ordered Hf0.25Ti0.75Si (Pmmm) by DFT (PBEsol) => distance from Si to its farthest first-shell neighbor 2.903 angstrom
calcite-type zinc(II) carbonate, (10-10) in-plane biaxial strain of +1.5% by HSE06@PBE => theoretical min. direct gap 6.430 eV
Ba3 O9 Ti2 Zr1 (Amm2) by DFT (PBEsol) => volume 13.5 Å³/atom
HgZn7Te8 (Pm), +3% biaxial strain in the (010) plane, other dimensions held by DFT (r2SCAN) => theoretical min. direct gap 0.910 eV
Au1 Pd1 Sb1 Sn1 (P3m1) by DFT (r2SCAN) => D(E) averaged from about 0.2 eV below to about 0.2 eV above E_F 0.381 states/eV per atom, Fermi velocity averaged over the Fermi surface 8.940 10⁵ m/s
MgMn2Se3 (Cmcm), -1.5% biaxial strain in the (001) plane by PET-OMat-S (machine-learned potential) => energy relative to the unstrained structure 3.288 meV atom⁻¹, mean biaxial stress (tension positive) -1.727 GPa
Ba1 Se3 V1 (P6_3/mmc), (0001)-layered antiferromagnetic order by DFT (PBEsol) => volume 23.7 Å³/atom; vs expt.: Ba1 Se3 V1 (P63/mmc): volume 24.87 Å³/atom (diffraction)
O6 Pb2 Ru1 Sn1 (P4/mmm) by SevenNet-l3i5 (machine-learned potential) => enthalpy of formation -1.10 eV/atom
cubic rhenium(VI) oxide (Pm-3m), pressurized to 5 GPa by SCAN => theoretical band gap 0.00 eV; vs expt.: ReO3 (Pm-3m) at ambient pressure: band gap 0 eV (metallic, no gap)
MnRuAs (P-62m), +3% biaxial strain in the (0001) plane by SevenNet-l3i5 (machine-learned potential) => energy relative to the unstrained structure 15.55 meV atom⁻¹, mean biaxial stress (tension positive) 5.673 GPa
InGaPSb (R3m) by r²SCAN0 => theoretical min. direct gap 1.259 eV
Sn3S2Se4 (P-3m1), P-3m1 order with 17% unlike pairs by PBE+D3(BJ) => theoretical min. direct gap 0.906 eV
V1 W1 (Cmmm), (001) in-plane biaxial strain of -2% by DFT (r2SCAN) => theoretical band gap 0.00 eV
cubic Laves phase ZrMn2 by WC => D(E) averaged from about 0.2 eV below to about 0.2 eV above E_F 1.117 states/eV per atom, spin polarisation near the Fermi level 39.43 %, maximum local spin moment 0.831 μB
PtNiGeSi (P21/m), +3% uniaxial strain along [100], other dimensions held by DFT (PBEsol) => theoretical band gap 0.00 eV
As (Pm-3m) by DFT (PBE) => mass per unit volume 6.053 g/cm³, ⟨d_NN⟩ 2.739 angstrom, cell parameter a 2.739 angstrom, As-site bond length averaged over the 6 nearest neighbours 2.739 angstrom; vs expt.: As (rhombohedral, R-3m): density 5780 kg/m³